## tetragonal FeGa3 (iron trigallide) in P42/mnm, no. 136
SCAN results
remark: doubtful: it includes the strain energy of another functional's geometry
E_f: -0.19 eV atom⁻¹
observed: formation enthalpy = -99.2 kJ/mol (powder, 298 K, direct synthesis calorimetry)

## cubic sodium actinium osmium selenide (NaAc2OsSe6) in Fm-3m, no. 225
BEEF-vdW results
E_f: -0.88 eV atom⁻¹

## Fe4CoSe8 in C2/m
HSE06 results
remark: doubtful: it includes the strain energy of another functional's geometry
E_f: -0.29 eV atom⁻¹

## monoclinic rubidium iridium sulfide (Rb4IrS4) in C2/m, no. 12
optB88-vdW results
remark: not the ground state; doubtful: it includes the strain energy of another functional's geometry
E_f: -0.92 eV atom⁻¹

## orthorhombic Cu2 Se2 Sn1 Te1 in Imm2, no. 44
r2SCAN+rVV10 results
E_f: -0.26 eV atom⁻¹

## orthorhombic As2 Ge1 La6 in Amm2, no. 38
mBEEF results
remark: doubtful: it includes the strain energy of another functional's geometry
E_f: -0.92 eV atom⁻¹

## Mn4NO in I41md
optB86b-vdW results
remark: not the ground state; doubtful: it includes the strain energy of another functional's geometry
E_f: -0.42 eV atom⁻¹

## hexagonal C1 Na1 O5 Pu1 in P63/mmc, no. 194
GGA-PBEsol results
E_f: -2.26 eV atom⁻¹

## tetragonal Fe5 Ge1 Si2 in I4/mmm, no. 139
rMS-RPBEl results
remark: doubtful: it includes the strain energy of another functional's geometry
E_f: -0.28 eV atom⁻¹

## Fe6NiIrAl8 in I4/mmm
BEEF-vdW results
remark: doubtful: it includes the strain energy of another functional's geometry
E_f: -0.45 eV atom⁻¹

## orthorhombic intermetallic Y2ReRu2 in Immm, no. 71
HSE06 results
E_f: -0.28 eV atom⁻¹

## orthorhombic S2 Se2 Sn1 Zn3 in Cmm2, no. 35
HSE06 results
remark: doubtful: it includes the strain energy of another functional's geometry
E_f: -0.63 eV atom⁻¹

## orthorhombic indium gallium aluminum arsenide (InGa4AlAs6) in Pmm2, no. 25
r²SCAN results
E_f: -0.46 eV atom⁻¹

## monoclinic Cl4 H2 Pb2 in P21/c, no. 14
rev-vdW-DF2 results
remark: doubtful: it includes the strain energy of another functional's geometry
E_f: -0.63 eV atom⁻¹

## trigonal intermetallic RuCoCu2Al6 in P3m1, no. 156
r²SCAN results
E_f: -0.42 eV atom⁻¹

## orthorhombic lutetium iron germanide (LuFeGe2) in Cmcm, no. 63
GGA-PBEsol results
E_f: -0.46 eV atom⁻¹